DFT results

## LiCaP in P-62m
DFT (PBEsol) results
hole conductivity effective mass (directional harmonic mean): 0.314 m₀

## SrTiO3 in P4mm
MACE-MPA-0 (machine-learned potential) results
cell volume per atom: 12.3 Å³ per atom
experimental value: SrTiO3 (Pm-3m): volume = 11.91 Å³/atom (diffraction)

## AsSbSeTe2 in R3m
optB88-vdW results
ΔEf: -0.14 eV per atom

## AgCuCl2 in R3m
GFN1-xTB (tight binding) results
remark: doubtful
hole conductivity effective mass (directional harmonic mean): 3.464 m₀

## CoAgCu2 in P4/mmm
r2SCAN+rVV10 results
total magnetic moment per atom: 0.46 μB/atom

## La3GdPt4Bi4 in P-43m, -0.75% uniaxial strain along [001]
DFT (PBE) results
crystal density: 10.97 g/cm^3
mean nearest-neighbour (NN) spacing: 2.976 Å
minimum distance from Gd to its nearest neighbors: 2.932 Å
maximum distance from Gd to its first-shell neighbors: 2.932 Å
avg. transverse strain εT: 0.210 %

## cubic spinel CdIn2O4, (001)-plane biaxial strain: +2.4%
HSE06@PBE results
theoretical Eg: 2.15 eV

## Ta2Cr3CN4 in Amm2
DFT (PBE) results
DOS within ~0.2 eV of EF: 0.390 states/eV per atom
spin polarization near EF: 6.50 %
maximum local spin moment: 0.570 μB

## delafossite CuRhO2 in R-3m, +1.6% uniaxial strain along [1-100]
optB88-vdW results
remark: doubtful
hole conductivity effective mass (directional harmonic mean): 1.903 m₀

## InTe in C2/m, using the InSe cell parameters
PBE+D3(BJ) results
lowest zone-center optical phonon frequency (negative if imaginary): 32.89 cm-1

## InSnTe2 in P4/mmm, (001) in-plane biaxial strain of +1%, no out-of-plane cell relaxation
DFT (LDA) results
DOS within ~0.2 eV of EF: 0.417 states/eV per atom
average Fermi velocity: 6.155 10⁵ m/s
strain energy Es: 1.995 meV/atom
mean in-plane stress σ∥ (positive = tensile): 1.184 GPa

## SnSe2, atomically thin sheet, uniaxially strained in-plane by +2.4%, normal to a shortest lattice vector
DFT (PBE) results
strain energy Es: 4.109 meV/atom
in-plane uniaxial stress (+ tensile, − compressive): 1.255 N/m